With HSE06+D3(BJ), we obtain for C20H10N4O2 (P-1) (P = 3 GPa) a conduction-band effective mass of 1.37 m_e.

Calculations on W5Ta2 (C2/m) (biaxial ε_∥ = +2%, (001) plane) with r²SCAN yield a theoretical VBM–CBM gap of 0.00 eV.

Calculations on Rb3Cl2Br (P-3m1) with PBEsol (remark: doubtful) yield a directionally averaged hole effective mass (harmonic mean) of 2.354 m_e.

Calculations on Nb2MnS4Se2 (P3m1) (AFM, alternating (0001) planes) with rVV10 yield a theoretical VBM–CBM gap of 0.00 eV.

Calculations on InB2N3 (P63/m) with r2SCAN+SOC (remark: doubtful: it includes the strain energy of another functional's geometry) yield a formation energy of -0.63 eV/atom.

With PET-MAD-S 1.6 (machine-learned potential), we obtain for AuTa5 (C2/m) a formation energy of -0.06 eV/atom.

Calculations on NaCrO2 (C2/m) with HSE06 yield a net spin moment of 0.00 μB per atom.

Calculations on GaScRbF7 (Imma) with GW (G0W0 from r2SCAN) yield an onset of the high-absorption region (α ≥ 10/μm) of 10.01 eV, a reflectivity at 589 nm of 3.232 %, a n at 589 nm of 1.438, an extinction coefficient κ (λ = 589 nm) of 0.000, a n at 193 nm of 1.504 and an extinction coefficient κ (λ = 193 nm) of 0.000.

Calculations on wurtzite zinc telluride (P63mc) (wurtzite starting geometry) with r²SCAN yield a volume of 28.6 Å³/atom. As measured, it has a volume of 27.59 Å³/atom (diffraction).

With LDA+U, we obtain for AlCuF5 (Immm) a net spin moment of 0.14 μB per atom.

With vdW-DF, we obtain for InGa2B2Bi5 (R3m) (biaxial ε_∥ = +1.2%, (0001) plane) a theoretical VBM–CBM gap of 0.00 eV.

With RPA@r2SCAN, we obtain for Al4N3P (Amm2) a formation energy of -1.09 eV/atom.

Calculations on Ni2TiSi3 (R3m) with PET-OMat-S (machine-learned potential) yield a second-order elastic constant C44 of 61.07 GPa, a Poisson's ratio (Voigt–Reuss–Hill average) of 0.298, a polycrystalline longitudinal elastic wave velocity v_l of 6.960 km s⁻¹, a transverse wave speed c_T in a polycrystalline solid of 3.735 km s⁻¹ and a Θ_D (elastic) of 516.6 K.

Calculations on W2ZnY2Pb2O12 (R-3) (biaxial ε_∥ = +0.5%, (0001) plane) with r²SCAN yield a lattice parameter along the a axis of 5.627 Å, a c-axis lattice parameter of 26.45 Å, a mass density of 8.364 g/cm3, an average nearest-neighbor distance ⟨d_NN⟩ of 2.036 Å, a minimum first-shell coordination distance d_min of Pb of 2.529 Å and a longest Pb bond length in the first coordination shell of 2.551 Å.

Calculations on TlAuI4 (C2/m) (P = 0.5 GPa) with r²SCAN yield a longest I bond length in the first coordination shell of 2.654 Å and a change in cell volume of -4.327 %.

Calculations on Cr2MnGeSe6 (R3) with MACE-MPA-0 (machine-learned potential) yield an isotropic shear modulus μ (Hill approximation) of 27.50 GPa, a Hill Young's modulus E_H of 71.09 GPa, a second-order elastic constant C11 of 98.34 GPa, a second-order elastic constant C12 of 39.86 GPa, a second-order elastic constant C13 of 40.98 GPa and a second-order elastic constant C33 of 76.75 GPa.

With HSE06, we obtain for NiMo5Nb6 (Immm) a volume of 16.1 Å³/atom.

Calculations on C10H16N4O4 (P21/c) (P = 1 GPa) with HSE06+D3(BJ) yield a volume of 8.8 Å³/atom. Experimentally, C10H16N4O4 (P21/c) at ambient pressure has a volume of 9.65 Å³/atom (diffraction).

Calculations on In4NP2Sb (Pmm2) with PET-MAD-S 1.6 (machine-learned potential) yield a volume of 24.7 Å³/atom.

With BEEF-vdW, we obtain for Ni2Y2CGe2 (C2/m) a density of states within about 0.2 eV of the Fermi energy of 0.708 states/eV per atom.

With SevenNet-l3i5 (machine-learned potential), we obtain for InMgPd8Pt2Ge2 (I4/mmm) (biaxial ε_∥ = +1.2%, (001) plane) a strain energy per atom of 1.657 meV per atom and an average in-plane stress (σ_xx + σ_yy)/2 (tensile > 0) of 1.304 GPa.

Calculations on Sn2Y2Ba2O (I4/mmm) with MACE-MPA-0+D3(BJ) (machine-learned potential) yield a lowest optical phonon frequency at Γ (imaginary shown as negative) of 67.56 cm-1.

Calculations on CSe2 (P42/mnm) (at 4 GPa) with HSE06+D3 yield a lowest optical phonon frequency at Γ (imaginary shown as negative) of 52.08 cm-1.

With HSE06, we obtain for TiAl2 (Cmmm) a density of states within about 0.2 eV of the Fermi energy of 0.295 states/eV per atom.